Within WC, InBi in P-6m2, No. 187 (uniaxial [0001] strain of -1%) is found to have an average Fermi velocity of 9.427 10⁵ m/s.
Within GGA-PBEsol, Sc₅Sb₄S in I4/m, No. 87 is found to have a D(E) averaged from about 0.2 eV below to about 0.2 eV above E_F of 0.294 states/eV per atom, a Voigt–Reuss–Hill shear modulus of 42.67 GPa, a VRH-averaged elastic modulus E of 107.9 GPa, an elastic stiffness c11 of 164.4 GPa, an elastic stiffness c12 of 45.43 GPa and an elastic stiffness c13 of 22.45 GPa.
C6H6N2O5 in P21/c (at 4 GPa) was studied in DD-r2SCANH, where its calculated E_g^dir equals 5.771 eV.
Within GGA-PBEsol, NaInS₂ in I-42d, No. 122 is found to have an electron band mass of 0.27 m_e.
As measured, Zn3N2 (cubic anti-bixbyite, Ia-3) has an optical gap of 1.35 eV (film, optical transmittance and reflectance). Zn₃N₂ in R-3c, No. 167 was studied in LDA, where its calculated band gap equals 0.00 eV.
Cu₂ZnO₄ in Fd-3m, No. 227 was studied in GGA-PBEsol (remark: doubtful: the run may have ended in a false, metastable or unconverged electronic or spin state), where its magnetic moment equals 0.00 μB/atom.
niccolite (NiAs) (+2.25% biaxial (0001) strain at constant perpendicular cell length) was studied in r²SCAN (remark: without LO-TO splitting), where its maximum zone-center phonon frequency (no LO-TO splitting) equals 278 cm-1.
Within r²SCAN, TiSiO₄ in F-43m, No. 216 (remark: without LO-TO splitting) is found to have a maximum zone-center phonon frequency (no LO-TO splitting) of 1094 cm-1.